orthorhombic TiW (Cmmm), (001) biaxial strain, ε = -3% by PBEsol → theoretical energy band gap 0.00 eV
SnGeSiSe6 (P2), +0.8% biaxial strain in the (100) plane by PBEsol → cell parameter a 6.800 Å, unit-cell parameter b 7.653 Å, unit cell dimension c 7.016 Å, density 3.603 g/cm3, average nearest-neighbour interatomic distance 2.354 Å, shortest Ge–neighbor distance in the first coordination shell 2.381 Å
M'-YTaO4 (P2/c) by GW (G0W0@PBE) → theoretical energy band gap 5.74 eV; vs measured: band gap 5.1 eV (powder, absorption edge and luminescence excitation)
B2 RuAl (Pm-3m), (001) biaxial strain, ε = -1.5% by PBE → mean atomic volume 13.4 Å³/atom; vs measured: unstrained RuAl (Pm-3m): volume 13.39 Å³/atom (diffraction)
monoclinic BaBi₂Cr₂O₇ (C2) by PBE+U → formation enthalpy -1.99 eV/atom
B2 CoFe by LAK → magnetic moment 2.39 μB per atom; vs measured: saturation moment per atom 2.5 μB (ordered CsCl type, 298 K, atomically ordered, approximate value)
monoclinic Ca₂FeTaO₆ (P2₁/m) by r²SCAN → magnetic moment 0.00 μB per atom
CsPbCl₂Br perovskite (P4/mmm) by PBEsol → bulk modulus 24 GPa
cubic ZnTe (F-43m), (001) biaxial strain, ε = +1% by PBE → theoretical energy band gap 0.90 eV; vs measured: unstrained ZnTe (F-43m): band gap 2.26 eV (bulk)
Ge2SSe, sheet by PBE (remark: doubtful: it relaxed to a cell whose proportions differ from the given one's by over 8%; without LO-TO splitting) → highest optical phonon frequency at Γ 297 cm^-1
Ge7C (P3m1), +1.6% biaxial strain in the (0001) plane by GFN1-xTB (tight binding) → electronic density of states near the Fermi level (within about 0.2 eV) 0.177 states/eV per atom, energy difference ΔE with respect to the unstrained lattice 5.946 meV per atom, average in-plane normal stress (+ tensile, − compressive) 2.604 GPa
tetragonal NaPb (P4/mmm) by PBE+D3 → mean atomic volume 27.6 Å³/atom; vs measured: NaPb (I41/acd): volume 31.04 Å³/atom (diffraction)
rhombohedral BiRuO₃ (R3m) by TPSS → theoretical energy band gap 0.00 eV
orthorhombic SiO₂ (C222₁), (100) biaxial strain, ε = -1.5% by Vashishta (force field) → energy difference ΔE with respect to the unstrained lattice 1.453 meV per atom, average in-plane normal stress (+ tensile, − compressive) -1.115 GPa
TeMoO6 (P4/mmm), at 1.5 GPa by PET-OMAD-S (machine-learned potential) → mean atomic volume 14.2 Å³/atom
cubic YS (Fm-3m), constrained to the ScS lattice by PBEsol → electronic density of states near the Fermi level (within about 0.2 eV) 0.356 states/eV per atom, mean Fermi speed 10.68 10⁵ m/s, arithmetic mean of the Voigt and Reuss shear moduli 75.66 GPa, aggregate Young's modulus Y (VRH) 202.5 GPa, c11 534.7 GPa, c12 46.22 GPa; vs measured: unstrained YS (NaCl type, Fm-3m): shear modulus 48.88 GPa (polycrystal)
rock-salt HfC by LDA → formation enthalpy -1.04 eV/atom; vs measured: formation enthalpy -52.3 kcal/mol (298 K)
tetragonal YCd₄PO₄ (P4/mmm), under biaxial strain of +2.4% in the (001) plane, other dimensions fixed by r²SCAN → energy difference ΔE with respect to the unstrained lattice 14.64 meV per atom, average in-plane normal stress (+ tensile, − compressive) 5.558 GPa
rhombohedral ScAlO₃ (R3c) by PW91 → electron effective mass m* 3.36 m0
Mg6Zn2PN (P4/mmm), on the lattice of Mg6Zn2BN by PET-OMat-S (machine-learned potential) → c44 23.63 GPa
face-centered cubic Ir by MS2 → mean atomic volume 13.9 Å³/atom; vs measured: volume 14.15 Å³/atom (diffraction)
rhombohedral ordered In₀.₄Ga₀.₆P₀.₂Sb₀.₈ (R3m), (10-10) biaxial strain, ε = -3% by PBE → cell parameter a 4.468 Å, unit cell dimension c 52.73 Å, density 5.377 g/cm3, average nearest-neighbour interatomic distance 2.604 Å, shortest P–neighbor distance in the first coordination shell 2.357 Å, d_max from P to its first coordination shell 2.678 Å
tetragonal ordered Ga₀.₅Al₀.₅As (P-4m2), constrained to the GaAlP₂ lattice by LDA → lowest zone-center optical phonon frequency (negative if imaginary) 56.81 cm^-1
Cr2WMoN4 (Pmm2), +1.5% biaxial strain in the (001) plane by WC → electronic density of states near the Fermi level (within about 0.2 eV) 0.611 states/eV per atom, spin polarization near E_F 14.39 %, highest spin moment of any atom 1.168 Bohr magnetons